Computed values

| Compound | Symmetry | Case | Functional | Remark | Result | measured |
|---|---|---|---|---|---|---|
| cubic InCuPdHf | F-43m | biaxially strained by +1.5% in the (110) plane | DFT (r2SCAN) | - | density of states N(E) averaged over approximately EF ± 0.2 eV 0.374 states/eV per atom; Fermi velocity averaged over the Fermi surface 5.386 10⁵ m/s; total energy per atom referenced to zero strain 5.043 meV per atom; ⟨σ∥⟩ (tension positive) 3.203 GPa | - |
| cubic AlSr₃O | Pm-3m | - | DFT-PBEsol | - | density of states N(E) averaged over approximately EF ± 0.2 eV 1.023 states/eV per atom; shear modulus (VRH average) 19.57 GPa; Young's modulus E in the Hill approximation 51.00 GPa; single-crystal elastic constant C11 54.91 GPa; single-crystal elastic constant C12 37.23 GPa; single-crystal elastic constant C44 33.05 GPa | - |
| orthorhombic NbWCN | Pmma | - | OFR2 | - | density of states N(E) averaged over approximately EF ± 0.2 eV 0.222 states/eV per atom | - |
| orthorhombic PtIrRuV | Pmmm | - | LDA (VWN) | - | density of states N(E) averaged over approximately EF ± 0.2 eV 0.558 states/eV per atom; Fermi velocity averaged over the Fermi surface 4.721 10⁵ m/s | - |
| orthorhombic BiBaS₃ | Imma | - | hybrid DFT (HSE06) | - | density of states N(E) averaged over approximately EF ± 0.2 eV 0.294 states/eV per atom | - |
| FeCo4Mn | P6/mmm | +2.4% uniaxial strain along [0001] | OFR2 | doubtful | density of states N(E) averaged over approximately EF ± 0.2 eV 0.858 states/eV per atom; spin polarisation in the vicinity of the Fermi level -46.29 %; maximum local spin moment 3.300 μB | - |
| trigonal Zn₂Au₂YMg | P-3m1 | - | DFT (r2SCAN) | - | density of states N(E) averaged over approximately EF ± 0.2 eV 0.408 states/eV per atom | - |
| hexagonal AlAuZr | P6₃/mmc | +1.5% uniaxial strain parallel to [11-20] | hybrid DFT (HSE06) | - | density of states N(E) averaged over approximately EF ± 0.2 eV 0.526 states/eV per atom; total energy per atom referenced to zero strain 2.936 meV per atom; uniaxial normal stress (compression negative) 2.767 GPa | - |
| tetragonal Cr₃Sr₂As₂O₂ | I-4m2 | - | PBEsol+SOC | - | density of states N(E) averaged over approximately EF ± 0.2 eV 0.452 states/eV per atom; maximum local spin moment 3.093 μB; maximum on-site orbital magnetic moment (absolute value) 0.041 μB | Cr3Sr2As2O2 (I4/mmm): ordered moment 2.68 μB (for Cr, neutron powder diffraction) |
| Y2C electride | R-3m | +0.8% biaxial strain in the (0001) plane | DFT (LDA) | - | density of states N(E) averaged over approximately EF ± 0.2 eV 0.950 states/eV per atom; Fermi velocity averaged over the Fermi surface 2.286 10⁵ m/s; total energy per atom referenced to zero strain 1.739 meV per atom; ⟨σ∥⟩ (tension positive) 1.527 GPa | - |
| tetragonal SnIrNiTi | I-4m2 | keeping the TiIrRhSn lattice | LDA+SOC | doubtful: the average over energy may be far from the value at the Fermi level itself, and can even change the other way | density of states N(E) averaged over approximately EF ± 0.2 eV 0.834 states/eV per atom | - |
| Ta2Si | I4/mcm | - | vdW-DF-C09 | - | density of states N(E) averaged over approximately EF ± 0.2 eV 0.580 states/eV per atom | - |
| Ta3Sn | P4/mmm | - | LDA (VWN) | - | density of states N(E) averaged over approximately EF ± 0.2 eV 0.821 states/eV per atom; Fermi velocity averaged over the Fermi surface 3.142 10⁵ m/s | - |
| tetragonal Pd₂SrAs₂ | I4/mmm | - | DFT-PBEsol | - | density of states N(E) averaged over approximately EF ± 0.2 eV 0.382 states/eV per atom; shear modulus (VRH average) 37.50 GPa; Young's modulus E in the Hill approximation 99.07 GPa; single-crystal elastic constant C11 155.7 GPa; single-crystal elastic constant C12 40.53 GPa; single-crystal elastic constant C13 74.50 GPa | - |
| alpha-As | - | -3% uniaxial deformation along [11-20], cell otherwise fixed | DFT (LDA) | - | density of states N(E) averaged over approximately EF ± 0.2 eV 0.092 states/eV per atom; total energy per atom referenced to zero strain 9.910 meV per atom; uniaxial normal stress (compression negative) -5.053 GPa | - |
| tetragonal TiZrAs | I4/mmm | at a pressure of 5 GPa | DFT (r2SCAN) | - | density of states N(E) averaged over approximately EF ± 0.2 eV 0.473 states/eV per atom | - |
| trigonal Ni₃Ba₂ | P-3m1 | - | DFT-PBEsol | doubtful | density of states N(E) averaged over approximately EF ± 0.2 eV 1.014 states/eV per atom | - |
| cubic Pt₄RuTa | F-43m | keeping the TaRuNi₄ lattice | DFT (LDA) | - | density of states N(E) averaged over approximately EF ± 0.2 eV 0.763 states/eV per atom | - |
| trigonal VRuZr₂N₄ | P3m1 | - | DFT (r2SCAN) | - | density of states N(E) averaged over approximately EF ± 0.2 eV 0.563 states/eV per atom | - |
| orthorhombic NiScC₂ | Amm2 | - | hybrid DFT (HSE06) | - | density of states N(E) averaged over approximately EF ± 0.2 eV 0.162 states/eV per atom; Fermi velocity averaged over the Fermi surface 5.770 10⁵ m/s | - |
| rhombohedral V₂ZrC₂ | R-3m | keeping the TaV₂C₂ lattice | DFT (r2SCAN) | - | density of states N(E) averaged over approximately EF ± 0.2 eV 0.387 states/eV per atom | - |
| Ru2Co | P-62m | - | vdW-DF2 | - | density of states N(E) averaged over approximately EF ± 0.2 eV 1.437 states/eV per atom | - |
| cubic NbV | Fd-3m | keeping the TaNb lattice | DFT (r2SCAN) | - | density of states N(E) averaged over approximately EF ± 0.2 eV 0.908 states/eV per atom; Fermi velocity averaged over the Fermi surface 3.522 10⁵ m/s; spin polarisation in the vicinity of the Fermi level -5.41 % | - |
| orthorhombic CuTa | Cmcm | keeping the TaIr lattice | r²SCAN+rVV10 | - | density of states N(E) averaged over approximately EF ± 0.2 eV 1.083 states/eV per atom; Fermi velocity averaged over the Fermi surface 2.573 10⁵ m/s | - |
| tetragonal Sn₂ZnLaSi | I4mm | keeping the LaZnAl₂Si lattice | DFT (LDA) | - | density of states N(E) averaged over approximately EF ± 0.2 eV 0.457 states/eV per atom | - |
| tetragonal AgCu₂Y₃ | P4/mmm | - | WC | - | density of states N(E) averaged over approximately EF ± 0.2 eV 0.580 states/eV per atom | - |
| orthorhombic ordered PbGe₀.₂₅Sn₀.₇₅ | Cmm2 | +3.6% uniaxial deformation along [001], cell otherwise fixed | hybrid DFT (HSE06) | - | density of states N(E) averaged over approximately EF ± 0.2 eV 0.139 states/eV per atom; total energy per atom referenced to zero strain 7.579 meV per atom; uniaxial normal stress (compression negative) 1.752 GPa | - |
| monoclinic TiVSiGe₃ | C2 | - | DFT (r2SCAN) | - | density of states N(E) averaged over approximately EF ± 0.2 eV 0.380 states/eV per atom; Drude plasma energy ħω_p averaged over directions 3.804 eV; ⟨ρλ⟩ (orientational average) 19.07 10⁻¹⁶ Ω m² | - |
| monoclinic GaInB₃Sb₅ | Cm | - | DFT (r2SCAN) | - | density of states N(E) averaged over approximately EF ± 0.2 eV 0.036 states/eV per atom | - |
| orthorhombic TaGeSi | Fdd2 | - | PBEsol+SOC | - | density of states N(E) averaged over approximately EF ± 0.2 eV 0.283 states/eV per atom | - |
| 211 MAX phase AlV₂C | - | (11-20)-plane biaxial strain: -1.5%, cell clamped out of plane | DFT (LDA) | - | density of states N(E) averaged over approximately EF ± 0.2 eV 0.519 states/eV per atom; total energy per atom referenced to zero strain 8.218 meV per atom; ⟨σ∥⟩ (tension positive) -7.776 GPa | - |
| tetragonal ZnNi₂Nb | P4/mmm | - | OFR2 | - | density of states N(E) averaged over approximately EF ± 0.2 eV 0.572 states/eV per atom; Fermi velocity averaged over the Fermi surface 4.145 10⁵ m/s | - |